Simulation summary

intermetallic Sr2MgAl3 (space group Cm) / GAM / electronic DOS in a window of about ±0.2 eV centered on the Fermi energy 0.511 states/eV per atom
cesium nickel fluoride (CsNiF3) (space group Pm-3m) / PBEsol / volume 14.2 Å^3/atom [observed: CsNiF3 (P63/mmc): volume 17.60 Å³/atom (diffraction)]
magnesium rhodium cobalt carbide (MgRhCo2C) (space group P4/mmm), +2.25% equibiaxial strain in (001) / LDA (remark: doubtful: the smearing may have much effect on the result) / electronic DOS in a window of about ±0.2 eV centered on the Fermi energy 0.894 states/eV per atom / spin polarisation near the Fermi level -30.72 % / max. atomic spin moment ms 0.369 Bohr magnetons / magnetocrystalline anisotropy energy E_MCA (positive favors an easy axis) -0.015 meV/atom / MAE density (easy axis if positive) -0.206 MJ/m³ / orbital part of the moment on the most strongly magnetic element 0.004 Bohr magnetons
intermetallic AgCu2 (space group Cmcm) / HSE06 / formation energy 0.08 eV/atom
ordered Cd0.6Zn0.4Te (space group I-4m2) / Stillinger-Weber (force field) / volume 31.6 Å^3/atom
brookite TiO2 (space group Pbca), shear strain of +6.75% between the [010] and [001] directions / r2SCAN / electron band mass 1.97 m₀ [observed: unstrained TiO2 (anatase, I41/amd): electron mass 1 m_e (smallest effective mass, slightly oxygen-deficient)]
rhodium palladium phosphide (RhPdP) (space group P4/nmm), keeping the RhPdAs lattice / r2SCAN+rVV10 / calculated VBM–CBM gap 0.00 eV
intermetallic Fe2MnPd (space group Fm-3m), at 15 GPa / PBEsol (remark: doubtful) / volume 11.5 Å^3/atom
tantalum molybdenum oxide (Ta2MoO8) (space group Cmm2), shear strain of +6.75% between the [010] and [001] directions / r2SCAN (remark: doubtful: the cells may differ in a second way, such as a distortion that only some of them made, so their differences needn't come from the stated change) / electron band mass 2.22 m₀
Ba2LaAcO4Br2 (space group Amm2) / TASK (remark: doubtful) / electron band mass 0.77 m₀
Y3TaS7 (space group Cmcm) / r2SCAN-L (remark: doubtful) / electron band mass 0.46 m₀
intermetallic Ti5Ni4Al (space group P4/mmm) / r2SCAN-L / electronic DOS in a window of about ±0.2 eV centered on the Fermi energy 1.188 states/eV per atom